First-principles data

silicon disulfide, atomically thin sheet by DFT (r2SCAN) → cell parameter a 3.288 angstrom, thickness between the outermost atoms 2.622 angstrom
La₂ZnGe in Fm3̄m, no. 225 by DFT (r2SCAN) → cell parameter a 7.490 angstrom
Cr2NiB2 in Immm by DFT (r2SCAN) → cell parameter a 3.027 angstrom, lattice constant b 4.349 angstrom, unit-cell parameter c 6.584 angstrom, ρ_calc 7.061 g/cm^3, mean nearest-neighbour (NN) spacing 1.964 angstrom, minimum nearest-neighbour distance 1.733 angstrom
BaSrAg2Te2F2 in P4mm, Pb substituting for Sr, 1 in 4 by DFT (r2SCAN) → cell parameter a 4.443 angstrom, unit-cell parameter c 9.799 angstrom, doped-site bond distance d_avg, averaged over the 4 nearest neighbours 3.031 angstrom, change in cell volume per atom 1.037 %
NbRu₂RhAl₂ in P4mm, no. 99 by DFT (r2SCAN) → cell parameter a 3.056 angstrom, unit-cell parameter c 9.117 angstrom, ρ_calc 8.812 g/cm^3, mean nearest-neighbour (NN) spacing 2.607 angstrom, minimum nearest-neighbour distance 2.569 angstrom
ordered W₀.₂₅Mo₀.₇₅ in Fm3̄m, no. 225, Fe_Mo center (next to 8 Mo), substitution level 1/24 by DFT (r2SCAN) → cell parameter a 6.297 angstrom, doped-site bond distance d_avg, averaged over the 8 nearest neighbours 2.732 angstrom
CdHgTe2 in P3m1, Au substituting for Hg (site 2 of 2), 1 in 8 by DFT (r2SCAN) → cell parameter a 4.612 angstrom, unit-cell parameter c 15.17 angstrom, doped-site bond distance d_avg, averaged over the 4 nearest neighbours 2.731 angstrom, change in cell volume per atom -1.243 %
CdHg₂Zn₂Se₅ in F222, no. 22 by DFT (r2SCAN) → cell parameter a 5.927 angstrom, lattice constant b 5.928 angstrom, unit-cell parameter c 30.18 angstrom
K₃NaAu₂Bi₂ in Pm, no. 6, Ag_Au center, substitution level 1/8 by DFT (r2SCAN) → cell parameter a 6.307 angstrom, lattice constant b 6.443 angstrom, unit-cell parameter c 6.828 angstrom, doped-site bond distance d_avg, averaged over the 2 nearest neighbours 2.784 angstrom, change in cell volume per atom 0.132 %
plutonium trihydride in P6₃/mmc, no. 194 by DFT (PBEsol) (remark: not the ground state) → cell parameter a 3.674 angstrom, unit-cell parameter c 6.543 angstrom; vs observed: a = 3.78 Å (quoted experiment)
Sr₂Pt₄Zn₃Al in P4̄m2, no. 115, Cu_Pt center (site 2 of 3), with 12.5% copper by DFT (r2SCAN) → cell parameter a 4.271 angstrom, unit-cell parameter c 10.61 angstrom, doped-site bond distance d_avg, averaged over the 4 nearest neighbours 2.495 angstrom, change in cell volume per atom -0.185 %
InSn in P6̄m2, no. 187, Pb_In center, substitution level 1/18 by DFT (r2SCAN) (remark: doubtful: the k-mesh, or the interpolation on it, may be too coarse) → cell parameter a 3.275 angstrom, unit-cell parameter c 5.787 angstrom
Na₂GaI₃ in C2/m, no. 12 by hybrid DFT (HSE06) → cell parameter a 8.027 angstrom, lattice constant b 13.93 angstrom, unit-cell parameter c 4.628 angstrom
strontium stannate in Cmcm, no. 63, Bi_Sn center, substitution level 1/6 by DFT (r2SCAN) → cell parameter a 3.227 angstrom, lattice constant b 10.83 angstrom, unit-cell parameter c 7.774 angstrom, doped-site bond distance d_avg, averaged over the 6 nearest neighbours 2.239 angstrom, change in cell volume per atom 2.632 %
Ca₃InNSb₂ in Immm, no. 71, Si_Sb center, substitution level 1/10 by DFT (r2SCAN) → cell parameter a 4.593 angstrom, lattice constant b 4.725 angstrom, unit-cell parameter c 15.89 angstrom, doped-site bond distance d_avg, averaged over the 9 nearest neighbours 3.165 angstrom, change in cell volume per atom -0.753 %
C14 TaCo₂ in P6₃/mmc, no. 194, Zr_Co center (site 1 of 2), substitution level 1/24 by DFT (r2SCAN) → cell parameter a 4.841 angstrom, unit-cell parameter c 7.775 angstrom, doped-site bond distance d_avg, averaged over the 6 nearest neighbours 2.538 angstrom, change in cell volume per atom 2.517 %
Mg3Ni4P4 in C2/m by DFT (r2SCAN) → cell parameter a 7.339 angstrom, lattice constant b 12.21 angstrom, unit-cell parameter c 3.759 angstrom
YAgS₂ in P2/m, no. 10, Hg_Ag center, substitution level 1/8 by DFT (PBEsol) → cell parameter a 6.504 angstrom, lattice constant b 4.004 angstrom, unit-cell parameter c 6.883 angstrom, doped-site bond distance d_avg, averaged over the 5 nearest neighbours 2.825 angstrom, change in cell volume per atom 0.420 %
Fe9O10 in P-1 by DFT (r2SCAN) (remark: not the ground state) → cell parameter a 5.125 angstrom, lattice constant b 6.013 angstrom, unit-cell parameter c 6.767 angstrom
B2 CoGa in Pm-3m, Ca substituting for Co, 1 in 16 by DFT (PBEsol) → cell parameter a 2.881 angstrom, doped-site bond distance d_avg, averaged over the 8 nearest neighbours 2.652 angstrom, change in cell volume per atom 4.435 %
Ba2Se3S in P1 by DFT (r2SCAN) → cell parameter a 4.928 angstrom, lattice constant b 5.387 angstrom, unit-cell parameter c 8.578 angstrom
Ba₄Ti₃O₁₀ in Fmm2, no. 42, vanadium incorporated on the Ti sublattice (site 1 of 2), substitution level 1/6 by hybrid DFT (HSE06) → cell parameter a 5.691 angstrom, lattice constant b 28.93 angstrom, unit-cell parameter c 5.715 angstrom, doped-site bond distance d_avg, averaged over the 6 nearest neighbours 1.983 angstrom, change in cell volume per atom -0.384 %
Y₂FeZnC in P4/mmm, no. 123, Ni_Fe center, substitution level 1/6 by DFT (r2SCAN) → cell parameter a 4.968 angstrom, unit-cell parameter c 3.627 angstrom, doped-site bond distance d_avg, averaged over the 2 nearest neighbours 1.833 angstrom, change in cell volume per atom 0.256 %
Ga₂S₂Te in I4₁md, no. 109, Ca_Ga center, with 4.17% calcium by DFT (r2SCAN) → cell parameter a 7.195 angstrom, unit-cell parameter c 10.26 angstrom, doped-site bond distance d_avg, averaged over the 4 nearest neighbours 2.783 angstrom, change in cell volume per atom 1.845 %